## Hf5VRu4 in P4/mmm
HISS results
remark: not the ground state; doubtful
electronic density of states near the Fermi level (within about 0.2 eV): 0.355 states/eV per atom

## orthorhombic KHgC2N2I in Cmcm, #63, Al replacing Hg, 1 of 6 replaced
DFT (r2SCAN) results
substitution energy: 0.02 eV

## trigonal AlSeCl in P3m1, #156
r2SCAN+D3(BJ) results
C44: 5.68 GPa
Hill-averaged Poisson ratio: 0.256

## rhombohedral Sn3Ge2C3 in R3m, #160
MACE-MPA-0 (machine-learned potential) results
atomic volume: 17.7 Å^3/atom

## monoclinic AuAlGeSe4 in C2, #5
hybrid DFT (HSE06) results
a-axis lattice constant: 8.129 Å
lattice parameter b: 10.60 Å
unit-cell parameter c: 5.747 Å
ρ_calc: 5.812 g cm⁻³
nearest-neighbor distance averaged over all atoms: 2.416 Å
mean bond length at the Al site for 4-fold coordination: 2.411 Å

## hexagonal molybdenum ditelluride in P-6m2, #187
DFT-LDA results
theoretical minimum direct band gap: 1.092 eV
lab value: MoTe2 (P63/mmc): smallest direct gap 1.06 eV (roughly, as the A exciton's energy, at an unstated temperature, by spectroscopic ellipsometry, on exfoliated multilayer flakes)

## monoclinic Tl5BiSe4(100) in C2/m, #12, 8.4 Å slab
hybrid DFT (HSE06) results
theoretical minimum direct band gap: 1.098 eV

## tetragonal In3GaAs4 in P-4m2, #115, neutral As vacancy defect (site 4 of 5), 32 atoms per supercell
r2SCAN+D4 results
theoretical energy gap between occupied and unoccupied states: 0.000 eV